Calculated properties

PdNiAg2 in Pmmm, orthorhombic, FM by DFT (PBEsol) => largest single-site spin moment (m_max) 0.422 μB
Cr4S3OBr4, sheet, +0.5% biaxial strain in its plane by PBE+U => largest single-site spin moment (m_max) 3.220 μB
Cr4Co3AgO12 in Im-3 by DFT (r2SCAN) => largest single-site spin moment (m_max) 2.650 μB
SrNiSi2O6 in C2/c by DFT (r2SCAN) => largest single-site spin moment (m_max) 1.720 μB
Mn3ZnF8 in P-42m, tetragonal, +2.4% uniaxial deformation along [001], cell otherwise fixed by DFT (PBEsol) => largest single-site spin moment (m_max) 4.466 μB, strain energy Es 2.472 meV atom⁻¹, longitudinal stress in uniaxial tension (+) or compression (−) 3.131 GPa
HfTiFe2H2 in Amm2, orthorhombic, +1.6% isotropic strain within the (001) plane by DFT (PBE) (remark: doubtful) => largest single-site spin moment (m_max) 0.124 μB
CdCl2-type NiCl2 by PBE+U => largest single-site spin moment (m_max) 1.736 μB; vs lab value: ordered moment 2.11 μB (CdCl2 type, for Ni)
Sr2NiMoO6 in I4/m, tetragonal, +3% [100] uniaxial strain by DFT (r2SCAN) => largest single-site spin moment (m_max) 1.675 μB; vs lab value: unstrained Sr2NiMoO6 (I4/m): ordered moment 1.88 μB (for Ni, 20 K, neutron powder diffraction)
Co4FePt3 in I4/mmm, tetragonal by DFT (PBEsol) => largest single-site spin moment (m_max) 2.915 μB
Ti3ReS8 in P-6m2, hexagonal, under 0.5 GPa pressure by PBE+D3(BJ) => largest single-site spin moment (m_max) 0.231 μB
NbW2ReS8 in P3m1 by PBE+D3(BJ) (remark: doubtful) => largest single-site spin moment (m_max) 0.463 μB
CoAu2InP7 in P21/m, monoclinic by DFT (PBE) => largest single-site spin moment (m_max) 0.900 μB